[PET-OMAD-S+D3(BJ) (machine-learned potential)] anatase TiO2: volume per atom = 11.1 Å3/atom; vs observed: volume 11.17 Å³/atom (diffraction)
[GGA-PBE] AlN [F-43m], -2% uniaxial strain along [001]: volume per atom = 10.6 Å3/atom; vs observed: unstrained AlN (P63mc): volume 10.43 Å³/atom (diffraction)
[GGA-PBEsol] In2Ga3AlN6 [P3m1]: volume per atom = 12.5 Å3/atom
[GGA-PBE] CdSnSSe [Pmm2]: volume per atom = 25.2 Å3/atom
[MACE-MPA-0+D3(BJ) (machine-learned potential)] CuPt-ordered In0.5Ga0.5As: volume per atom = 25.9 Å3/atom
[GGA-PBE] MgCdZn2O4 [P3m1], +1% uniaxial strain along [11-20]: volume per atom = 13.5 Å3/atom
[PBEsol+D3(BJ)] Mg2SnSiO6 [R3], +1.5% biaxial strain in the (0001) plane: volume per atom = 10.0 Å3/atom
[GGA-PBE] GaAl2 [I4/mmm], at 5 GPa: volume per atom = 16.0 Å3/atom
[PET-OMAD-S (machine-learned potential)] δ-MoN [P63mc], -1% uniaxial strain along [0001]: volume per atom = 9.8 Å3/atom; vs observed: unstrained MoN (P63mc): volume 10.01 Å³/atom (diffraction)
[CHGNet 0.3.0 (machine-learned potential)] ordered Sn0.5Ge0.5Se [R-3m], +2.4% biaxial strain in the (0001) plane: volume per atom = 25.3 Å3/atom
[GGA-PBE] pyrochlore AgTaO3 [Fd-3m]: volume per atom = 14.6 Å3/atom; vs observed: AgTaO3 (R3c): volume 12.10 Å³/atom (diffraction)
[PBE+D3(BJ)] FeNbS4 [P-6m2], spins alternating (0001) planes: volume per atom = 17.2 Å3/atom